{"compound": "InGaAl2N4", "space_group": "#156", "method": "HSE06", "calculated minimum direct energy gap [eV]": 2.315}
{"compound": "Al2PAs", "space_group": "#8", "system": "(001) plane strained biaxially by -0.8%", "method": "PBE", "hole effective mass (harmonic mean over directions) [m_e]": 0.298, "energy relative to the unstrained structure [meV per atom]": 1.547, "avg. in-plane stress (+ = tension) [GPa]": -1.373}
{"compound": "GeSiN2O", "space_group": "Cc", "system": "+3% biaxial strain in the (010) plane, other dimensions held", "method": "HSE06@PBE", "calculated band gap [eV]": 4.77}
{"compound": "Li2Sn2C3", "space_group": "R3m", "system": "+1.6% biaxial strain in the (0001) plane, other dimensions held", "method": "r2SCAN", "calculated band gap [eV]": 0.00}
{"compound": "lutetium monosulfide (LuS)", "space_group": "#186", "experiment": "LuS (Fm-3m): volume = 18.85 Å³/atom (diffraction)", "method": "PBE+D3", "average volume per atom [Å^3/atom]": 25.6}
{"compound": "6H-silicon carbide", "space_group": "#186", "system": "relaxed from P63mc", "method": "LDA", "remark": "doubtful: it includes the strain energy of another functional's geometry", "energy per atom referenced to the Pmma structure [meV per atom]": -755.9}
{"compound": "SnSi3C2Ge2", "space_group": "#25", "system": "[010] axis strained uniaxially by +0.75%", "method": "PET-OMAD-S (machine-learned potential)", "remark": "doubtful: it relaxed to a cell whose proportions differ from the given one's by over 8%", "average volume per atom [Å^3/atom]": 16.4}
{"compound": "NbSTe", "space_group": "#187", "method": "LDA", "electronic DOS in a window of about ±0.2 eV centered on the Fermi energy [states/eV per atom]": 1.155}
{"compound": "MnAu", "space_group": "#221", "system": "[001] axis strained uniaxially by +1%", "method": "PBE", "average volume per atom [Å^3/atom]": 16.4}
{"compound": "Hf3Zr3C4", "space_group": "P3m1", "system": "on the lattice of Hf3Ti3C4", "method": "r2SCAN+rVV10", "electronic DOS in a window of about ±0.2 eV centered on the Fermi energy [states/eV per atom]": 0.198}
{"compound": "HfVN2", "space_group": "#123", "method": "SevenNet-l3i5 (machine-learned potential)", "elastic tensor component C44 [GPa]": 45.83, "ν_VRH": 0.366, "longitudinal acoustic velocity (polycrystalline average) [km s⁻¹]": 6.264, "speed of sound (shear waves, polycrystal) [km s⁻¹]": 2.881, "θD from elastic constants [K]": 440.7}
{"compound": "rock-salt zirconium nitride", "experiment": "shear modulus = 153 GPa (rock salt, average shear modulus), Young's modulus = 510 GPa (fcc), C11 = 471 GPa (295 K, neutron scattering), C12 = 88 GPa (295 K, neutron scattering)", "method": "r2SCAN", "electronic DOS in a window of about ±0.2 eV centered on the Fermi energy [states/eV per atom]": 0.323, "average Fermi velocity [10⁵ m/s]": 10.50, "polycrystalline shear modulus in the Voigt-Reuss-Hill approximation [GPa]": 156.2, "Hill-averaged Young's modulus [GPa]": 391.6, "elastic tensor component C11 [GPa]": 557.9, "elastic tensor component C12 [GPa]": 117.9}
{"compound": "YBi2O4Cl", "space_group": "#123", "system": "(110) plane strained biaxially by +2.25%", "experiment": "unstrained YBi2O4Cl (P4/mmm): volume = 16.46 Å³/atom (diffraction)", "method": "PBEsol", "average volume per atom [Å^3/atom]": 16.9}
{"compound": "zinc-blende cadmium telluride", "experiment": "longitudinal speed of sound = 3.4 km/s (zincblende, 300 K), transverse speed of sound = 1.7 km/s (zincblende, 300 K), Debye temperature = 158 K", "method": "CHGNet 0.3.0 (machine-learned potential)", "longitudinal acoustic velocity (polycrystalline average) [km s⁻¹]": 2.355, "speed of sound (shear waves, polycrystal) [km s⁻¹]": 0.653, "θD from elastic constants [K]": 66.88}
{"compound": "zinc-blende GaAs", "space_group": "F-43m", "system": "+2% uniaxial strain along [111]", "experiment": "unstrained GaAs (F-43m): highest zone-centre phonon = 269 cm⁻¹ (far-infrared ellipsometry)", "method": "GFN1-xTB (tight binding)", "remark": "without LO-TO splitting", "highest optical phonon frequency at Γ [cm⁻¹]": 212}
{"compound": "Mg4CuGaO6", "space_group": "#10", "system": "at 4 GPa", "method": "PBEsol", "average volume per atom [Å^3/atom]": 9.3}
{"compound": "TaNbP2", "space_group": "#44", "method": "MACE-MPA-0 (machine-learned potential)", "average volume per atom [Å^3/atom]": 15.5}
{"compound": "NbMo2", "space_group": "#69", "method": "PET-MAD-S 1.6 (machine-learned potential)", "polycrystalline shear modulus in the Voigt-Reuss-Hill approximation [GPa]": 76.98, "Hill-averaged Young's modulus [GPa]": 199.1, "ν_VRH": 0.293, "longitudinal acoustic velocity (polycrystalline average) [km s⁻¹]": 5.238, "speed of sound (shear waves, polycrystal) [km s⁻¹]": 2.834, "θD from elastic constants [K]": 370.2}
{"compound": "W3Ag", "space_group": "#10", "system": "at 5 GPa", "method": "EAM (force field)", "average volume per atom [Å^3/atom]": 16.4}
{"compound": "Ga2B3P5", "space_group": "#44", "method": "MACE-MPA-0 (machine-learned potential)", "lowest ω_opt(Γ) (< 0 if imaginary) [cm⁻¹]": 85.38}
{"compound": "ZrSnS3Se", "space_group": "P3m1", "system": "+1.5% biaxial strain in the (0001) plane", "method": "r2SCAN+rVV10", "calculated band gap [eV]": 0.93}
{"compound": "Mn3NiC", "space_group": "P4/mmm", "method": "PBEsol", "remark": "doubtful", "electronic DOS in a window of about ±0.2 eV centered on the Fermi energy [states/eV per atom]": 0.662, "spin polarisation of the electronic states near the Fermi level [%]": 56.06, "maximum atom-resolved spin moment [μB]": 3.541}
{"compound": "Ca2TiNbO6", "space_group": "P4/mmm", "method": "MACE-MPA-0 (machine-learned potential)", "lowest ω_opt(Γ) (< 0 if imaginary) [cm⁻¹]": -114.9}
{"compound": "AgCuBr2", "space_group": "#156", "method": "PBE", "calculated minimum direct energy gap [eV]": 0.447}
{"compound": "β-lithium nitride", "system": "(10-10) plane strained biaxially by +2.25%", "method": "MACE-MPA-0 (machine-learned potential)", "energy relative to the unstrained structure [meV per atom]": 3.727, "avg. in-plane stress (+ = tension) [GPa]": 2.814}
{"compound": "Mg3Zn4O7", "space_group": "#160", "system": "R3m chemical order, 14% hetero-pairs", "method": "PBE", "E − E(R3m order, 29% unlike pairs) [meV per atom]": 3.373}
{"compound": "InGaN2", "space_group": "#156", "system": "[0001] axis strained uniaxially by +1.2%", "method": "PET-OMAD-S+D3(BJ) (machine-learned potential)", "average volume per atom [Å^3/atom]": 13.3}
{"compound": "TiV2NbO8", "space_group": "Pmmm", "system": "+1.6% uniaxial strain along [100]", "method": "PBE", "maximum distance from O to its first-shell neighbors [Å]": 1.995, "average lateral strain [%]": -0.514}
{"compound": "PtRu2GaAl2", "space_group": "Cmmm", "method": "PET-OMat-S (machine-learned potential)", "bulk elastic modulus [GPa]": 193}
{"compound": "alpha-TeO2", "space_group": "P41212", "system": "+3% biaxial strain in the (100) plane, other dimensions held", "experiment": "unstrained TeO2 (α, P41212): optical gap = 3.75 eV", "method": "PBE", "calculated band gap [eV]": 2.82}
{"compound": "Pb2Zn2Se3Te", "space_group": "#6", "method": "PET-OMAD-S (machine-learned potential)", "lowest ω_opt(Γ) (< 0 if imaginary) [cm⁻¹]": 30.51}
{"compound": "Janus SnSSe", "space_group": "P3m1", "experiment": "SnSSe (alloy, P-3m1): band gap = 1.59 eV (nanostructure, diffuse reflectance)", "method": "HSE06", "calculated band gap [eV]": 1.47}